Simulation summary

| Formula | Space group | Case | Theory | Result | expt. |
|---|---|---|---|---|---|
| (101̄0) C14 CaMg₂ surface | - | 16.2 Å thick | r2SCAN | density of states within about 0.2 eV of the Fermi energy 0.689 states/eV per atom | - |
| M'-YTaO4 | P2/c | (010) surface, 10.8 Å film | PBEsol | ionization potential (IP) 7.62 eV | - |
| (112̄0) Ca₂SbCl surface | No. 156 | 6.9 Å thick | PBE | ionization potential (IP) 3.81 eV | - |
| strontium copper oxide (SrCu₂O₃) | No. 59 | La(Sr), site fraction 1/8 | PBE | ΔE_sub -1.75 eV | - |
| (101̄0) hcp strontium surface | - | 14.5 Å thick | PBEsol | density of states within about 0.2 eV of the Fermi energy 1.415 states/eV per atom | - |
| cesium manganese phosphide (CsMn₂P₂) | No. 139 | - | PBEsol | density of states within about 0.4 eV of the Fermi energy 0.695 states/eV per atom; spin polarisation of the electronic states near the Fermi level -62.35 %; max. atomic spin moment ms 1.776 Bohr magnetons | ordered moment 2.94 μB (for Mn, 3.5 K, neutron powder diffraction) |
| AgCoAl | I4mm | (100) surface, 4.3 Å film | r2SCAN | density of states within about 0.2 eV of the Fermi energy 1.134 states/eV per atom | - |
| (0 1 0) TiNiSi-type MnCoSi surface | - | 7.2 Å thick | PBEsol | γ_surf 2.72 J/m^2 | - |